- TiNbSi4C6 (space group Pmm2, no. 25): DFT-HSE06 enthalpy of formation -0.14 eV atom⁻¹
- Ba3Au2Cd2As4 (space group P-3m1, no. 164): TPSS (remark: doubtful: it includes the strain energy of another functional's geometry) enthalpy of formation -0.81 eV atom⁻¹
- IrRu (space group R-3m, no. 166): DFT-HSE06 (remark: doubtful: it includes the strain energy of another functional's geometry) enthalpy of formation 0.01 eV atom⁻¹
- HfTi2Zn (space group P4/mmm, no. 123): rev-vdW-DF2 enthalpy of formation -0.12 eV atom⁻¹
- Sn7Se2Te5 (space group C2/m, no. 12): DFT-PBEsol enthalpy of formation -0.32 eV atom⁻¹
- Ba2AgAu4Sb3 (space group P-4m2): DFT-HSE06 enthalpy of formation -0.63 eV atom⁻¹
- GeTiN2O (space group I4mm): r2SCAN+rVV10 enthalpy of formation -1.25 eV atom⁻¹
- ordered NI0.5Br0.5Cl (space group P-1, no. 2): r2SCAN+D4 enthalpy of formation -0.21 eV atom⁻¹
- ordered Ta0.5Nb0.5W2 (space group Cmm2, no. 35): PBEsol+SOC (remark: doubtful: it includes the strain energy of another functional's geometry) enthalpy of formation -0.02 eV atom⁻¹
- CuAgIn4 (space group P4/mmm, no. 123): DFT-PBEsol enthalpy of formation -0.03 eV atom⁻¹
- BaZn2GeAl (space group I4mm, no. 107): DFT-PBEsol enthalpy of formation -0.34 eV atom⁻¹
- MgLaAuGe2 (space group I-4m2): r2SCAN-L enthalpy of formation -0.63 eV atom⁻¹
- Ba2OsO6 (space group P-3m1): SevenNet-l3i5+D3(BJ) (machine-learned potential) enthalpy of formation -1.92 eV atom⁻¹
- ordered W0.5Mo0.5Se2 (space group R3m, no. 160): rVV10 enthalpy of formation -0.53 eV atom⁻¹
- RuGa2 (space group Fddd, no. 70): DFT-r2SCAN enthalpy of formation -0.44 eV atom⁻¹; vs expt.: formation enthalpy = -123 kJ/mol (give or take 0.017, by direct synthesis calorimetry)
- CsKAuSb (space group Ama2, no. 40): DFT (LDA) (remark: doubtful: it includes the strain energy of another functional's geometry) enthalpy of formation -0.48 eV atom⁻¹
- InGa3Al2N6 (space group Pmm2, no. 25): DFT-r2SCAN enthalpy of formation -0.84 eV atom⁻¹
- Ta3GeC (space group Cmcm, no. 63): DFT-PBEsol enthalpy of formation -0.58 eV atom⁻¹
- ZrHf2S2Se4 (space group P3m1): vdW-DF enthalpy of formation -1.56 eV atom⁻¹
- NbTaWMo (space group Cmm2): SG4 enthalpy of formation -0.08 eV atom⁻¹
- Ca2GaNbO6 (space group I4/m): DFT-HSE06 enthalpy of formation -2.76 eV atom⁻¹
- MgV2S4 (space group C2/m, no. 12): SOGGA enthalpy of formation -1.14 eV atom⁻¹
- TaAlPt3 (space group Cmcm): DFT-PBEsol enthalpy of formation -0.78 eV atom⁻¹
- Mg2ScSn (space group P4/mmm, no. 123): RPA@r2SCAN enthalpy of formation -0.41 eV atom⁻¹